With LDA, we obtain for Nb2WMoS8 (Pmm2) (remark: doubtful) an electronic density of states near the Fermi level (within about 0.4 eV) of 0.443 states/eV per atom.
Calculations on orthorhombic VTiO4 (Pmn21, no. 31) with PBEsol yield an electronic density of states near the Fermi level (within about 0.4 eV) of 0.347 states/eV per atom, a spin polarization near the Fermi level of 85.58 % and a maximum local spin moment of 0.764 Bohr magnetons.
Calculations on trigonal ReWS3Se (P3m1, no. 156) with PBE+D3(BJ) yield an electronic density of states near the Fermi level (within about 0.4 eV) of 0.438 states/eV per atom, a spin polarization near the Fermi level of 9.04 % and a maximum local spin moment of 0.278 Bohr magnetons.
Calculations on trigonal Sn2CuAu (P-3m1, no. 164) with RPBE yield an electronic density of states near the Fermi level (within about 0.4 eV) of 0.355 states/eV per atom.
Calculations on cubic Co (Fm-3m, no. 225) (ferromagnetic (001) sheets with alternating magnetization) with PBE yield an electronic density of states near the Fermi level (within about 0.4 eV) of 2.296 states/eV per atom, a maximum local spin moment of 0.000 Bohr magnetons, a Drude plasma energy ħω_p averaged over directions of 7.852 eV, a directionally averaged resistivity–mean free path product of 2.817 10⁻¹⁶ Ω m² and a total energy with respect to the ferromagnetically initialised solution of 178.2 meV per Co atom. Measurements on Co (P63/mmc) find a plasma energy of 3.97 eV (Drude fit by eye to infrared optical constants) and a product of resistivity and mean free path of 12.2 10⁻¹⁶ Ω m² (film, by Fuchs' model, Fuchs-Sondheimer fit of resistivity against thickness). Measurements on Co (cubic close-packed (fcc), nanocrystalline, Fm-3m) find an ordered moment of 1.8 μB (film, 21.6 nm, for Co, 300 K, SQUID magnetometry).
With PBEsol, we obtain for orthorhombic TaHfSi (Pnma, no. 62) (lattice parameters set to HfMoSi values) an electronic density of states near the Fermi level (within about 0.4 eV) of 0.492 states/eV per atom.
Calculations on tetragonal MnCuO2 (P4/mmm, no. 123) (under 6 GPa) with PW91 yield an electronic density of states near the Fermi level (within about 0.4 eV) of 0.424 states/eV per atom and a maximum local spin moment of 3.949 Bohr magnetons. In experiments on MnCuO2 (triclinic low-temperature crednerite (C-1 setting), P-1) at ambient pressure, the ordered moment is 3.03 μB (for Mn, 4 K, neutron powder diffraction).
Calculations on tetragonal LuB4 (P4/mbm, no. 127) with r2SCAN yield an electronic density of states near the Fermi level (within about 0.4 eV) of 0.100 states/eV per atom.
Calculations on TaNbC2 (C2) with PBEsol yield an electronic density of states near the Fermi level (within about 0.4 eV) of 0.336 states/eV per atom and an E − E(C2/m ordering) of 0.087 meV atom⁻¹.
With PBE+D3(BJ), we obtain for hexagonal ReTi2WS8 (P-6m2, no. 187) (remark: doubtful: the average over energy may be far from the value at the Fermi level itself, and can even change the other way) an electronic density of states near the Fermi level (within about 0.4 eV) of 0.368 states/eV per atom.
Calculations on orthorhombic Nb6SiC2N3 (Amm2, no. 38) (under uniaxial strain of +1.6% in the [001] direction) with r2SCAN yield an electronic density of states near the Fermi level (within about 0.4 eV) of 0.483 states/eV per atom, a strain energy of 2.310 meV atom⁻¹ and a σ (uniaxial, tension positive) of 3.934 GPa.
With rSCAN, we obtain for orthorhombic PtReS2Te2 (Imm2, no. 44) an electronic density of states near the Fermi level (within about 0.4 eV) of 0.433 states/eV per atom.